Eu2B5O9Cl (Pnn2): calculated and measured properties

### Volume
| source | value | notes |
|---|---|---|
| r2SCAN meta-GGA | 12.29 Å³/atom | calculated |
| lab | 12.28 Å³/atom | diffraction |

### Density
| source | value | notes |
|---|---|---|
| r2SCAN meta-GGA | 4.27 g/cm³ | calculated |
| lab | 4.3 g/cm³ | single crystal, measured density |